DFT results

compound & symmetry & method & mean atomic volume [A^3/atom] & measured \\
\hline
cubic ZrO2 & Fm-3m, no. 225 & RPBE & 11.4 & volume = 11.34 Å³/atom (diffraction) \\